At the LAK level, PtPd3Ga4 (R3) shows a calculated VBM–CBM gap of 0.00 eV.
At the MACE-MPA-0 (machine-learned potential) level, Ta3Co2 (I4/mmm) shows a bulk modulus B_0 of 199 GPa.
At the PBEsol level, orthorhombic InO₄Ta (Cmcm) ((001) in-plane biaxial strain of -2.4%) shows a directionally averaged hole effective mass (harmonic mean) of 1.436 m0, an energy difference ΔE with respect to the unstrained lattice of 8.298 meV atom⁻¹ and an average in-plane stress (tensile positive) of -3.700 GPa.
According to rVV10, VPt2SSe5 (P3m1) has an elastic tensor component C13 of 32.40 GPa, an elastic tensor component C33 of 47.77 GPa, an elastic tensor component C44 of 21.73 GPa, a maximum spin magnetic moment on a single atom of 1.466 μB and a Poisson's ratio ν_H in the Hill approximation of 0.302.
At the HSE06 level, monoclinic Br₃Zn (C2) (in the unit cell of CdBr₃) (remark: doubtful) shows a m_e* of 2.45 m0.
At the r²SCAN level, monoclinic NiO₄V (C2/m) (uniaxial strain ∥ [010]: +3%) shows a cell volume per atom of 11.0 Å^3/atom.
At the r²SCAN level, NdNiO2 (P4/mmm) shows a net magnetization of 1.00 μ_B/atom.
According to PBEsol, C49 Si₂Zr (uniaxial strain ∥ [100]: +0.75%) has a R at 589 nm of 53.88 %, a refractive index at 589 nm of 4.446, an optical constant k at λ = 589 nm of 2.983, a refractive index at 193 nm of 1.524 and an optical constant k at λ = 193 nm of 3.038. As measured, unstrained Si2Zr (Cmcm) has a refractive index of 3.544.
According to AK13, monoclinic In₂O₄Yb (C2/m) (remark: 4f levels left out) has a calculated VBM–CBM gap of 1.58 eV.
At the r²SCAN level, rhombohedral CoNi₇ (R3̄m) shows a cell volume per atom of 10.7 Å^3/atom.
At the CHGNet 0.3.0+D3(BJ) (machine-learned potential) level, orthorhombic Fe₄Ge₃Si₃ (C222) (uniaxial strain ∥ [001]: +1.5%) shows an energy difference ΔE with respect to the unstrained lattice of 1.049 meV atom⁻¹ and a uniaxial stress (+ tensile, − compressive) of 1.777 GPa.
According to r²SCAN, tetragonal GeIr₂SiZr (I4mm) has a ΔH_f of -0.79 eV/atom.
At the PBEsol level, orthorhombic Sb₄SeTe₅ (Imm2) (external pressure of 4.5 GPa) (remark: doubtful: it relaxed to a cell whose proportions differ from the given one's by over 8%) shows an electronic DOS in a window of about ±0.2 eV centered on the Fermi energy of 0.558 states/eV per atom.
According to vdW-DF-cx, hexagonal C₂Mn₄PSe (P6̄m2) has an electronic DOS in a window of about ±0.2 eV centered on the Fermi energy of 0.629 states/eV per atom, a spin polarization near the Fermi level of -13.33 % and a maximum spin magnetic moment on a single atom of 2.346 μB.
According to r²SCAN, tetragonal CoCuTi (I4mm) has a cell volume per atom of 12.8 Å^3/atom.
According to TASK, tetragonal Ca₃Mo₂O₇ (I4/mmm) has an electronic DOS in a window of about ±0.4 eV centered on the Fermi energy of 0.368 states/eV per atom.
According to mBEEF, orthorhombic AuInSr₂ (Amm2) has a ΔH_f of -0.64 eV/atom.
At the r²SCAN level, tetragonal BaEu₄Y₄ (I4/mmm) shows a ΔH_f of 0.12 eV/atom.
According to GFN1-xTB (tight binding), trigonal GaInP₂ (P3m1) ((0001) in-plane biaxial strain of -1.5%) has an energy difference ΔE with respect to the unstrained lattice of 4.757 meV atom⁻¹ and an average in-plane stress (tensile positive) of -2.152 GPa.
According to MACE-MPA-0 (machine-learned potential), InGaTe3 (P63/mmc) has a cell volume per atom of 32.7 Å^3/atom.
According to r²SCAN, orthorhombic PbSSe₃Zn₃ (Pmm2) (uniaxial [010] strain of +1.5%, laterally clamped) has an energy difference ΔE with respect to the unstrained lattice of 1.131 meV atom⁻¹ and a uniaxial stress (+ tensile, − compressive) of 1.009 GPa.
At the r2SCAN+SOC level, rhombohedral AuSbSn₄ (R3̄m) shows a cell volume per atom of 28.1 Å^3/atom.
At the HSE06 level, Y2W (I4/mmm) (at 2 GPa) shows a cell volume per atom of 25.6 Å^3/atom.
According to PET-MAD-S 1.6 (machine-learned potential), tetragonal CuGa₂Ir₄Zn (P4/mmm) has an elastic tensor component C44 of 105.2 GPa, a Poisson's ratio ν_H in the Hill approximation of 0.319, a longitudinal sound speed in the polycrystalline material of 4.720 km s⁻¹, a v_t (polycrystal) of 2.435 km s⁻¹ and a θ_D from elastic constants of 341.5 K.
At the PET-OMAD-S (machine-learned potential) level, tetragonal Al₄InRu₅ (P4/mmm) shows a ΔH_f of -0.47 eV/atom.
According to r²SCAN, orthorhombic CSn₇ (Pmm2) has a D_calc of 5.913 g/cm³, an average nearest-neighbor distance of 2.530 angstrom, a lattice parameter a of 4.345 angstrom, a lattice parameter b of 8.799 angstrom, a lattice parameter c of 6.192 angstrom and a mean radius of the first coordination shell around the tin site of 2.726 angstrom.
According to r2SCAN+D3(BJ), tetragonal AuC₄Cs₂Cu (P4/mmm) has a ΔH_f of 0.19 eV/atom.
According to r²SCAN, trigonal Cu₇MgS₅Se₃ (P3m1) has a ΔH_f of -0.36 eV/atom.
According to PET-OMat-S (machine-learned potential), hexagonal Ni₅Sn (P6̄2m) has a bulk modulus B_0 of 175 GPa.
At the HSE06 level, tetragonal HgMgPd₂Sr (I4̄m2) (in the unit cell of SrMgPd₂Zn) shows an electronic DOS in a window of about ±0.2 eV centered on the Fermi energy of 0.272 states/eV per atom, a VRH shear modulus G of 19.81 GPa, a Hill-averaged Young's modulus of 55.21 GPa, an elastic tensor component C11 of 102.0 GPa, an elastic tensor component C12 of 63.27 GPa and an elastic tensor component C13 of 85.95 GPa.
At the PBEsol+D3(BJ) level, tetragonal I (I4/mmm) (external pressure of 2 GPa) shows a cell volume per atom of 31.9 Å^3/atom. When I (Cmce) at ambient pressure is measured, the volume is 41.15 Å³/atom (100 K, diffraction).
At the HSE12+SOC level, triclinic HfIn₂Nb₃ (P1) ((001) in-plane biaxial strain of -1%) shows a calculated VBM–CBM gap of 0.00 eV.